Computed values

formula, space group, case, method, remark, result, observed
HgMg3S3Se, "Cm, #8", -, PET-MAD-S 1.6 (machine-learned potential), -, lowest optical phonon frequency at Γ (imaginary shown as negative) 39.73 1/cm, -
InOF, "P21/c, #14", same cell size and shape as ScOF, DFT (PBEsol), doubtful, ε(0) 9.6, -
PbHg2ZnSe4, Pm, -, PET-MAD-S 1.6 (machine-learned potential), without LO-TO splitting, top zone-centre optical mode 202 1/cm, -
Cs2SrF4, I4/mmm, -, MS1, -, formation energy per atom -3.21 eV atom⁻¹, -
SnHf4C2Se, "P-6m2, #187", -, MACE-MPA-0 (machine-learned potential), -, "C44 109.1 GPa; Hill-averaged Poisson ratio 0.249; speed of sound (longitudinal, polycrystalline) 5.070 km/s; polycrystalline transverse sound velocity 2.930 km/s; Debye temperature ΘD from the average sound velocity 378.4 K", -
tantalum nickel antimonide (TaNiSb), "P63/mmc, #194", -, DFT (PBEsol), -, K0 184 GPa, -
cadmium magnesium sulfide (CdMgS2), "Pmn21, #31", -, r2SCAN+D3(BJ), -, lowest optical phonon frequency at Γ (imaginary shown as negative) 48.95 1/cm; mean clamped-ion dielectric constant 4.517; zero-frequency electronic refractive index (directional average) 2.125, -
delafossite CuScO2, "R-3m, #166", -, DFT (PBEsol), -, volume per atom 12.6 Å³ per atom, volume = 12.75 Å³/atom (diffraction)
cesium lead thallium chloride (CsPbTlCl6), "P312, #149", +1% equibiaxial strain in (11-20), r2SCAN meta-GGA, -, length of lattice vector a 7.287 Å; c-axis lattice parameter 7.603 Å; calculated density 3.638 g cm⁻³; ⟨dNN⟩ 2.748 Å; shortest Pb nearest-neighbour distance 2.893 Å; longest Pb bond length in the first coordination shell 2.914 Å, -
Pt3Cd2 intermetallic, "C2/m, #12", -, r2SCAN meta-GGA, -, volume per atom 16.7 Å³ per atom, -
Mo3Ru2Ni, P-6m2, -, DFT-LDA, -, electronic density of states near the Fermi level (within about 0.2 eV) 0.877 states/eV per atom, -
LiZrPtGa intermetallic, "F-43m, #216", +1.5% equibiaxial strain in (001), PET-MAD-S 1.6 (machine-learned potential), -, strain energy 2.001 meV atom⁻¹; mean in-plane stress σ∥ (positive = tensile) 1.454 GPa, -